Calculated properties

- MgMnAsO6 (space group P-31c): r2SCAN+U plasma frequency ω_p 1.47 eV, root-mean-square Fermi velocity 1.53 ×10⁵ m/s, ρ_0λ product 38.8 ×10⁻¹⁶ Ω m², lowest free-carrier plasma energy 0.92 eV, maximum plasma energy ħω_p 2.19 eV, figure of merit ρλ along the optimal transport axis 18.3 ×10⁻¹⁶ Ω m²
- Sn3Ti12Sb (space group Pmmm): r2SCAN plasma frequency ω_p 2.52 eV, root-mean-square Fermi velocity 2.37 ×10⁵ m/s, ρ_0λ product 20.7 ×10⁻¹⁶ Ω m², lowest free-carrier plasma energy 2.45 eV, maximum plasma energy ħω_p 2.58 eV, figure of merit ρλ along the optimal transport axis 19.3 ×10⁻¹⁶ Ω m²
- IrTe2 (space group C2): r2SCAN+rVV10 plasma frequency ω_p 2.97 eV, root-mean-square Fermi velocity 5.77 ×10⁵ m/s, ρ_0λ product 34.0 ×10⁻¹⁶ Ω m², lowest free-carrier plasma energy 1.25 eV, maximum plasma energy ħω_p 4.10 eV, figure of merit ρλ along the optimal transport axis 18.4 ×10⁻¹⁶ Ω m² [observed: IrTe2 (P-3m1): plasma energy = 4.84 eV (roughly, in the basal plane, at 300 K, by optical reflectance, on a single crystal)]
- CsPtP2O8 (space group R-3): r2SCAN plasma frequency ω_p 0.76 eV, root-mean-square Fermi velocity 1.04 ×10⁵ m/s, ρ_0λ product 127 ×10⁻¹⁶ Ω m², lowest free-carrier plasma energy 0.18 eV, maximum plasma energy ħω_p 0.93 eV, figure of merit ρλ along the optimal transport axis 89.7 ×10⁻¹⁶ Ω m²
- Al4NbHf (space group F-43m): r2SCAN plasma frequency ω_p 4.12 eV, root-mean-square Fermi velocity 5.77 ×10⁵ m/s, ρ_0λ product 17.0 ×10⁻¹⁶ Ω m²
- PdSr2Br (space group P2_1/m): r2SCAN+rVV10 plasma frequency ω_p 2.39 eV, root-mean-square Fermi velocity 4.17 ×10⁵ m/s, ρ_0λ product 38.2 ×10⁻¹⁶ Ω m², lowest free-carrier plasma energy 1.47 eV, maximum plasma energy ħω_p 3.00 eV, figure of merit ρλ along the optimal transport axis 25.5 ×10⁻¹⁶ Ω m²
- PtRh5V2 (space group Amm2): r2SCAN plasma frequency ω_p 4.35 eV, root-mean-square Fermi velocity 4.17 ×10⁵ m/s, ρ_0λ product 11.8 ×10⁻¹⁶ Ω m², lowest free-carrier plasma energy 4.24 eV, maximum plasma energy ħω_p 4.43 eV, figure of merit ρλ along the optimal transport axis 11.3 ×10⁻¹⁶ Ω m²
- Ho8CoGa3 (space group P63mc): r2SCAN plasma frequency ω_p 0.21 eV, root-mean-square Fermi velocity 1.73 ×10⁵ m/s
- AuPd4Mg2Te (space group R-3m): r2SCAN plasma frequency ω_p 4.57 eV, root-mean-square Fermi velocity 6.82 ×10⁵ m/s, ρ_0λ product 17.0 ×10⁻¹⁶ Ω m², lowest free-carrier plasma energy 3.78 eV, maximum plasma energy ħω_p 4.91 eV, figure of merit ρλ along the optimal transport axis 15.0 ×10⁻¹⁶ Ω m²
- Cr2WB4 (space group Immm): r2SCAN plasma frequency ω_p 2.68 eV, root-mean-square Fermi velocity 2.90 ×10⁵ m/s, ρ_0λ product 21.2 ×10⁻¹⁶ Ω m², lowest free-carrier plasma energy 2.64 eV, maximum plasma energy ħω_p 2.74 eV, figure of merit ρλ along the optimal transport axis 20.8 ×10⁻¹⁶ Ω m²
- GaZrLa (space group P4/nmm): r2SCAN plasma frequency ω_p 2.64 eV, root-mean-square Fermi velocity 2.70 ×10⁵ m/s, ρ_0λ product 22.7 ×10⁻¹⁶ Ω m², lowest free-carrier plasma energy 1.91 eV, maximum plasma energy ħω_p 2.93 eV, figure of merit ρλ along the optimal transport axis 19.5 ×10⁻¹⁶ Ω m²
- Co2Y3Ge7 (space group Cmmm): r2SCAN plasma frequency ω_p 3.80 eV, root-mean-square Fermi velocity 4.50 ×10⁵ m/s, ρ_0λ product 16.3 ×10⁻¹⁶ Ω m², lowest free-carrier plasma energy 2.29 eV, maximum plasma energy ħω_p 4.53 eV, figure of merit ρλ along the optimal transport axis 11.8 ×10⁻¹⁶ Ω m²
- Ba4LaMg5 (space group P4/mmm): r2SCAN plasma frequency ω_p 3.10 eV, root-mean-square Fermi velocity 4.36 ×10⁵ m/s, ρ_0λ product 23.1 ×10⁻¹⁶ Ω m², lowest free-carrier plasma energy 2.66 eV, maximum plasma energy ħω_p 3.30 eV, figure of merit ρλ along the optimal transport axis 20.6 ×10⁻¹⁶ Ω m²
- Rh9FeCr2 (space group P4/mmm): r2SCAN plasma frequency ω_p 5.42 eV, root-mean-square Fermi velocity 4.23 ×10⁵ m/s, ρ_0λ product 7.75 ×10⁻¹⁶ Ω m², lowest free-carrier plasma energy 4.56 eV, maximum plasma energy ħω_p 5.80 eV, figure of merit ρλ along the optimal transport axis 6.86 ×10⁻¹⁶ Ω m²
- GaMnMo2N (space group P4/mmm): r2SCAN plasma frequency ω_p 4.53 eV, root-mean-square Fermi velocity 4.51 ×10⁵ m/s, ρ_0λ product 11.5 ×10⁻¹⁶ Ω m², lowest free-carrier plasma energy 3.80 eV, maximum plasma energy ħω_p 4.85 eV, figure of merit ρλ along the optimal transport axis 10.6 ×10⁻¹⁶ Ω m²
- La2AgAu6 (space group P-3m1): r2SCAN plasma frequency ω_p 4.40 eV, root-mean-square Fermi velocity 6.12 ×10⁵ m/s, ρ_0λ product 16.7 ×10⁻¹⁶ Ω m², lowest free-carrier plasma energy 3.84 eV, maximum plasma energy ħω_p 4.65 eV, figure of merit ρλ along the optimal transport axis 15.4 ×10⁻¹⁶ Ω m²
- GaYb2AsO6 (space group C2/m): r2SCAN plasma frequency ω_p 1.62 eV, root-mean-square Fermi velocity 0.85 ×10⁵ m/s, ρ_0λ product 32.5 ×10⁻¹⁶ Ω m², lowest free-carrier plasma energy 1.43 eV, maximum plasma energy ħω_p 1.75 eV, figure of merit ρλ along the optimal transport axis 28.0 ×10⁻¹⁶ Ω m²
- V4Mo3Mn (space group P4/mmm): r2SCAN plasma frequency ω_p 4.95 eV, root-mean-square Fermi velocity 4.73 ×10⁵ m/s, ρ_0λ product 10.2 ×10⁻¹⁶ Ω m², lowest free-carrier plasma energy 2.68 eV, maximum plasma energy ħω_p 5.75 eV, figure of merit ρλ along the optimal transport axis 7.68 ×10⁻¹⁶ Ω m²
- Ag3Pd2 (space group P4/mmm): r2SCAN plasma frequency ω_p 6.03 eV, root-mean-square Fermi velocity 10.2 ×10⁵ m/s, ρ_0λ product 14.7 ×10⁻¹⁶ Ω m², lowest free-carrier plasma energy 5.95 eV, maximum plasma energy ħω_p 6.07 eV, figure of merit ρλ along the optimal transport axis 14.1 ×10⁻¹⁶ Ω m²
- Sn7Ni2La3 (space group Cmmm): r2SCAN plasma frequency ω_p 2.79 eV, root-mean-square Fermi velocity 4.45 ×10⁵ m/s, ρ_0λ product 31.0 ×10⁻¹⁶ Ω m², lowest free-carrier plasma energy 1.82 eV, maximum plasma energy ħω_p 3.20 eV, figure of merit ρλ along the optimal transport axis 23.5 ×10⁻¹⁶ Ω m²
- Ti4GeSi3 (space group P21/m): r2SCAN plasma frequency ω_p 2.25 eV, root-mean-square Fermi velocity 3.54 ×10⁵ m/s, ρ_0λ product 35.8 ×10⁻¹⁶ Ω m², lowest free-carrier plasma energy 2.20 eV, maximum plasma energy ħω_p 2.28 eV, figure of merit ρλ along the optimal transport axis 34.0 ×10⁻¹⁶ Ω m²
- Y5Pt2Au2 (space group Cmce): r2SCAN plasma frequency ω_p 2.03 eV, root-mean-square Fermi velocity 2.31 ×10⁵ m/s, ρ_0λ product 32.2 ×10⁻¹⁶ Ω m², lowest free-carrier plasma energy 1.80 eV, maximum plasma energy ħω_p 2.26 eV, figure of merit ρλ along the optimal transport axis 27.3 ×10⁻¹⁶ Ω m²
- Pt6FeZr (space group P4/mmm): r2SCAN plasma frequency ω_p 2.98 eV, root-mean-square Fermi velocity 3.33 ×10⁵ m/s, ρ_0λ product 20.9 ×10⁻¹⁶ Ω m², lowest free-carrier plasma energy 2.94 eV, maximum plasma energy ħω_p 3.01 eV, figure of merit ρλ along the optimal transport axis 19.9 ×10⁻¹⁶ Ω m²
- ZnAu5Ag (space group P4/mmm): r2SCAN plasma frequency ω_p 7.20 eV, root-mean-square Fermi velocity 11.1 ×10⁵ m/s, ρ_0λ product 11.4 ×10⁻¹⁶ Ω m², lowest free-carrier plasma energy 6.94 eV, maximum plasma energy ħω_p 7.32 eV, figure of merit ρλ along the optimal transport axis 11.0 ×10⁻¹⁶ Ω m²